First-principles data

orthorhombic SnGaNO4 in Pmn21, No. 31 | r2SCAN+rVV10 | V/N: 12.3 A^3/atom
InAlN2 in I-42d | r²SCAN | V/N: 12.7 A^3/atom
monoclinic TiSc2SrS6 in P21/c, No. 14 | r²SCAN | V/N: 21.7 A^3/atom
tetragonal SnAuCs2 in I-42m, No. 121 | r²SCAN | V/N: 52.2 A^3/atom
monoclinic Ga2PdO5 in C2/c, No. 15 | r²SCAN | V/N: 10.2 A^3/atom
tetragonal VCaO3F in P4/nmm, No. 129 | r²SCAN | V/N: 12.3 A^3/atom
monoclinic NbGaSbO5 in P21/c, No. 14 | r2SCAN+rVV10 | V/N: 12.9 A^3/atom
hexagonal Ir3Ca in P63/mmc, No. 194 | r²SCAN | V/N: 17.5 A^3/atom
GeRuO4 in Cmcm | r²SCAN | V/N: 11.6 A^3/atom
rhombohedral BiSi2O4 in R-3m, No. 166 | r2SCAN+rVV10 | V/N: 20.8 A^3/atom
ZrSnSiO6 in C2/m | r2SCAN+rVV10 | V/N: 11.2 A^3/atom
triclinic BiY2O5 in P-1, No. 2 | r2SCAN+rVV10 | V/N: 14.5 A^3/atom
tetragonal YLiS2 in I-42d, No. 122 | r²SCAN | V/N: 25.6 A^3/atom
orthorhombic Ga2Ge in Amm2, No. 38 | r²SCAN | V/N: 21.7 A^3/atom
orthorhombic Nb2Ba2O5 in Cmmm, No. 65 | r²SCAN | V/N: 15.3 A^3/atom
orthorhombic Ga5Ge2 in Cmc21, No. 36 | r²SCAN | V/N: 23.1 A^3/atom
tetragonal silica (SiO2) in I-42d, No. 122 | r²SCAN | V/N: 11.1 A^3/atom; vs experiment: SiO2 (P3221): volume = 12.57 Å³/atom (diffraction)
monoclinic GaBa2O3 in P21/c, No. 14 | r²SCAN | V/N: 19.4 A^3/atom
monoclinic PdNiBa2O5 in P21/c, No. 14 | r2SCAN+U | V/N: 16.0 A^3/atom
orthorhombic HfNa2S3 in Fddd, No. 70 | HSE06 | V/N: 20.7 A^3/atom
monoclinic SnCuOF7 in P21/c, No. 14 | r2SCAN+rVV10 | V/N: 12.7 A^3/atom
monoclinic NiSi2O5 in P2/c, No. 13 | r2SCAN+U | V/N: 11.8 A^3/atom
Co6Si2B in P-62m | r²SCAN | V/N: 10.0 A^3/atom
orthorhombic NiLu2O5 in Pbam, No. 55 | r2SCAN+U | V/N: 11.7 A^3/atom